formula; symmetry; case; theory; remark; result; experiment
RbZn4As3; P4/mmm; +0.75% biaxial strain in the (001) plane; PBE0; -; theoretical minimum direct band gap 1.131 eV; unstrained RbZn4As3 (P4/mmm): band gap = 0.58 eV (polycrystal, Arrhenius fit of intrinsic resistivity above 595 K)
monoclinic HfSnTe₃S; #6; shear strain of +1.5% between the [010] and [100] directions; r2SCAN+D3(BJ); -; "average nearest-neighbor distance 2.718 Å; shortest Sn–X distance (X in the first shell) 2.812 Å; longest Sn–neighbour distance in the first coordination sphere 3.321 Å"; -
Ba2SrMn6O15; C2/m; -; PBE+U; -; highest spin moment of any atom 3.340 μB; -
tetragonal germanium(IV) sulfide (GeS₂); #122; uniaxial ε_[110] = +3%, ε_⊥ = 0; GGA-PBE; -; "ΔE vs. the undeformed cell 1.625 meV/atom; uniaxial stress σ (positive in tension) 0.805 GPa"; -
monoclinic BiSbSeTe₂; #8; ε_biax = +2% in the (001) plane; PET-MAD-S 1.6+D3(BJ) (machine-learned potential); -; average volume per atom 32.5 Å³ per atom; -
rhombohedral RbLiClBr; #160; -; B3LYP; -; theoretical band gap E_g 5.99 eV; -
NbSSe; -; free-standing 2D crystal, biaxially strained in plane by -0.5%; GGA-PBE; -; "average nearest-neighbor distance 2.521 Å; thickness d from the bottommost to the topmost atom 3.244 Å; shortest Nb–X distance (X in the first shell) 2.472 Å; longest Nb–neighbour distance in the first coordination sphere 2.618 Å"; -
B2 TaRu; -; -; GGA-PBE; -; "lattice parameter a 3.173 Å; mass per unit volume 14.66 g cm⁻³; average nearest-neighbor distance 2.748 Å"; "a = 3.187 Å (diffraction); TaRu (L1_0, P4/mmm): density = 14.83 g/cm³"
Pb2ZrTiO6; P4mm; -; GGA-PBE; -; average volume per atom 14.3 Å³ per atom; -
InGaAsSb; R3m; -; GGA-PBEsol; -; "shear modulus (VRH average) 28.49 GPa; polycrystalline Young's modulus (Hill) 72.58 GPa; c11 97.11 GPa; c12 34.83 GPa; c13 28.17 GPa; c33 105.0 GPa"; -
tetragonal lithium nitride hydride (Li₄NH); #88; -; GGA-PBE; -; "lowest Γ-point phonon frequency excluding acoustic modes (imaginary reported as negative) 181.2 cm^-1; mean high-frequency relative permittivity 5.235; isotropically averaged refractive index n(λ → ∞) 2.288; double refraction (n_e − n_o) -0.146"; -
cubic LiRuIn₂; #225; -; RPBE; -; "N(E) within ~0.2 eV of E_F 0.509 states/eV per atom; ⟨v_F⟩ 6.325 10⁵ m/s"; -
hexagonal Fe₂CoNi; #187; -; MS2; -; theoretical band gap E_g 0.00 eV; -
NbW2Ge3Si3; I4mm; -; PET-OMat-S (machine-learned potential); without LO-TO splitting; top zone-centre optical mode 393 cm^-1; -
hcp La; P63/mmc; -; DFT-LDA; -; average volume per atom 32.6 Å³ per atom; La (Fm-3m): volume = 37.13 Å³/atom (diffraction)
cubic RuSi₂; #225; -; CHGNet 0.3.0 (machine-learned potential); without LO-TO splitting; top zone-centre optical mode 126 cm^-1; -
cubic Mg₃Bi; #221; -; DFT-LDA; -; "N(E) within ~0.2 eV of E_F 0.362 states/eV per atom; c11 63.84 GPa; c12 39.73 GPa"; -
orthorhombic Au₃Ag₂In₂Sn₂; #44; -; TPSS; -; N(E) within ~0.2 eV of E_F 0.352 states/eV per atom; -
trigonal Sn₂S₃Se; #156; ε_biax = -1% in the (0001) plane; PBEsol+D3(BJ); -; theoretical band gap E_g 0.40 eV; -
HfPN3; Amm2; -; AM05; without LO-TO splitting; top zone-centre optical mode 1101 cm^-1; -
trigonal MgCd₂PAs; #156; uniaxial ε_[11-20] = +3.6%, ε_⊥ = 0; MACE-MPA-0 (machine-learned potential); -; "ΔE vs. the undeformed cell 6.522 meV/atom; uniaxial stress σ (positive in tension) 2.474 GPa"; -
CoNiAl2; P4/mmm; -; MS2; -; total magnetic moment per atom 0.27 Bohr magnetons per atom; -
trigonal LaBiAl₂O₆; #164; at the lattice parameters of LaYAl₂O₆; revPBE; -; electron effective mass 0.48 m_0; -
tetragonal SRO327; -; -1% uniaxial deformation along [100]; GGA-PBE; -; "N(E) within ~0.4 eV of E_F 0.401 states/eV per atom; spin polarization near the Fermi level -26.80 %; highest spin moment of any atom 1.039 μB; uniaxial stress σ (positive in tension) -2.596 GPa"; -